{"formula": "Ag6NiF8", "sg": "R-3", "xc": "HSEsol", "largest single-site spin moment (m_max) [μB]": 1.769}
{"formula": "Cu2SrB2O6", "sg": "I4/mcm, tetragonal", "xc": "DFT (PBEsol)", "remark": "not the ground state", "largest single-site spin moment (m_max) [μB]": 0.607}
{"formula": "CrCu2SiSe4", "sg": "Fmm2, orthorhombic", "xc": "hybrid DFT (HSE06)", "largest single-site spin moment (m_max) [μB]": 3.705}
{"formula": "SmOF", "sg": "Pnma", "case": "(001) surface, 3.4 Å film", "xc": "HSE12", "largest single-site spin moment (m_max) [μB]": 4.850}
{"formula": "CdV2Cl6", "sg": "C2/m, monoclinic", "case": "ultrathin sheet, 1 layer", "xc": "DFT (r2SCAN)", "remark": "not the ground state", "largest single-site spin moment (m_max) [μB]": 2.624}
{"formula": "NiRb2Cl5", "sg": "I4mm, tetragonal", "xc": "WC", "largest single-site spin moment (m_max) [μB]": 0.691}
{"formula": "In2AsBi", "sg": "I-42d, tetragonal", "case": "cadmium atom occupying an indium lattice site (CdIn), 1 in 16", "xc": "hybrid DFT (HSE06)", "largest single-site spin moment (m_max) [μB]": 0.056}
{"formula": "RhCs4O4", "sg": "I4/m, tetragonal", "xc": "hybrid DFT (HSE06)", "remark": "not the ground state", "largest single-site spin moment (m_max) [μB]": 1.550}
{"formula": "KCsSiH6", "sg": "F-43m, cubic", "case": "neutral potassium self-interstitial (K_i), 72-atom cell", "xc": "hybrid DFT (HSE06)", "largest single-site spin moment (m_max) [μB]": 0.021}
{"formula": "GdCuO2", "sg": "R-3m", "xc": "HISS", "largest single-site spin moment (m_max) [μB]": 6.929}
{"formula": "AuNi3C", "sg": "Pm-3m, cubic", "xc": "hybrid DFT (HSE06)", "largest single-site spin moment (m_max) [μB]": 0.379}
{"formula": "LiCrGe2O6", "sg": "C2/c", "xc": "hybrid DFT (HSE06)", "largest single-site spin moment (m_max) [μB]": 2.551, "measured": "LiCrGe2O6 (P21/c): ordered moment 2.33 μB (for Cr)"}
{"formula": "FeCaO2Cl (100) surface", "sg": "C2/m, monoclinic", "case": "14.1 Å film", "xc": "DFT (r2SCAN)", "remark": "not the ground state", "largest single-site spin moment (m_max) [μB]": 3.941}
{"formula": "VTi2O6 (100) surface", "sg": "Pnnm, orthorhombic", "case": "4.7 Å film", "xc": "DFT (r2SCAN)", "largest single-site spin moment (m_max) [μB]": 0.721}
{"formula": "OsO2Cl2", "sg": "I4/mmm, tetragonal", "case": "ultrathin sheet, 3 layers", "xc": "HSE06+D3(BJ)", "remark": "doubtful", "largest single-site spin moment (m_max) [μB]": 0.474}
{"formula": "HfV2MoO6", "sg": "R3", "xc": "DFT (r2SCAN)", "largest single-site spin moment (m_max) [μB]": 2.000}